Calculated properties

| crystal | symmetry | system | theory | remark | result | lab value |
|---|---|---|---|---|---|---|
| Bi2InS4Cl | C2/m | - | PBEsol | - | computed minimum direct band gap 1.577 eV | - |
| In6GaSb7 | P1 | neutral O interstitial, 28-atom cell, from the pure elements | HSE06 | doubtful: it includes the strain energy of another functional's geometry | defect formation energy -1.3 eV | - |
| La2YAlO6 | P21/c | - | MACE-MPA-0 (machine-learned potential) | - | arithmetic mean of the Voigt and Reuss shear moduli 70.58 GPa; E_Hill 184.0 GPa; highest Γ-point phonon frequency of the simulation cell 628.5 1/cm; enthalpy of mixing ΔH_mix from the Pnma end members LaYO3 and LaAlO3 62.56 meV/atom; ν (Hill average) 0.304; longitudinal acoustic velocity (polycrystalline average) 6.392 km s⁻¹ | - |
| Ti3In3Al2 | - | (10-10) surface slab, about 13 Å thick (on the ordered crystal's own axes), with Ga for the outermost Al | r2SCAN | - | density of states within about 0.2 eV of the Fermi energy 0.643 states/eV per atom | - |
| Y3RhGa3Si2 | P-62m | - | PET-OMat-S (machine-learned potential) | - | elastic constant C44 77.40 GPa; ν (Hill average) 0.233; longitudinal acoustic velocity (polycrystalline average) 5.298 km s⁻¹; S-wave velocity of the polycrystalline material 3.127 km s⁻¹; θ_D from elastic constants 383.9 K | - |
| Zr2In(100) surface | C2/m | 11.5 Å film | HSE03 | - | density of states within about 0.2 eV of the Fermi energy 0.650 states/eV per atom | - |
| SrSc2Te4 | P2_1/m | substitutional Cl impurity at the Te site (next to 3 Sc), 1 in 16 | PBEsol | doubtful | total spin moment m_s of the cell 0.089 Bohr magnetons; highest spin magnetic moment among all atomic sites 0.020 Bohr magnetons | - |
| TaNbAu4 | Cmmm | - | HSE06 | - | computed E_gap 0.0 eV | - |
| RuNi2Cu(11-20) surface | R3m | 3.8 Å film | BLYP | doubtful | net magnetic moment μ 0.4 μB per atom | - |
| CaZnPH | P6_3mc | - | PET-OMAD-S (machine-learned potential) | - | elastic constant C44 49.14 GPa; ν (Hill average) 0.176; longitudinal acoustic velocity (polycrystalline average) 6.088 km s⁻¹; S-wave velocity of the polycrystalline material 3.819 km s⁻¹; θ_D from elastic constants 495.2 K | - |
| K4ZnAs2 | R-3m | - | PBEsol | - | volume per atom 36 A^3/atom | volume = 36.67 Å³/atom (293 K, diffraction) |
| Hf2Ru6C | Fm-3m | (111) surface, 13.7 Å film | r2SCAN | - | density of states within about 0.2 eV of the Fermi energy 0.978 states/eV per atom | - |
| Co2PtNi8(100) surface | C2/m | 18.4 Å film | r2SCAN | - | net magnetic moment μ 0.9 μB per atom | - |
| Co5Pd2Ni | R3m | - | MS-B86bl | doubtful: it includes the strain energy of another functional's geometry | formation energy per atom 0.1 eV/atom | - |
| HfIr8(100) surface | I4/mmm | 8.2 Å film | HSE06 | doubtful: it includes the strain energy of another functional's geometry | surface energy γ 3.2 J m⁻² | - |
| Pb5SnSSe5 | P1 | neutral antisite S on the Se sublattice (site 3 of 5), 36-atom cell, from the pure elements | HSE06 | - | defect formation energy 0.1 eV | - |
| BaCa3Zr2Ti2O12 | R3m | - | HSE06 | - | computed E_gap 4.1 eV | - |
| LaAg2Zn(11-20) surface | R-3m | 6.9 Å film | HSE06 | - | work function Φ 3.4 eV | - |
| Hf4GeC2S | P-6m2 | neutral interstitial Hf, 32-atom cell, from the pure elements | PET-OMAD-S (machine-learned potential) | - | defect formation energy 2.4 eV | - |
| ordered In0.25Ga0.75Se0.75S0.25 | R3m | neutral Ga monovacancy (next to 1 In and 3 Se), 32-atom cell, from the pure elements | rVV10 | - | defect formation energy 2.3 eV | - |
| CsO3 | P21/c | (100) surface, 11.6 Å film | HSE06 | doubtful: it includes the strain energy of another functional's geometry | surface energy γ 0.0 J m⁻² | - |
| Sc10Ga3Bi3 | P-62m | neutral antisite Bi on the Ga sublattice, 32-atom cell | r2SCAN | - | average outward movement of the atoms coordinating the defect site 0.084 Å; maximum host-atom displacement 0.152 Å | - |
| AsP3 | - | substitutional Pb impurity at the As site in a sheet, 1 in 12 | LDA | - | computed largest gap near E_F 0.997 eV; computed energy gap between occupied and unoccupied states 0.000 eV | - |
| ZrSi2O6 | C2/c | substitutional As impurity at the O site (site 3 of 3), 1 in 24 | AM05 | - | total spin moment m_s of the cell 1 Bohr magnetons; highest spin magnetic moment among all atomic sites 0.657 Bohr magnetons | - |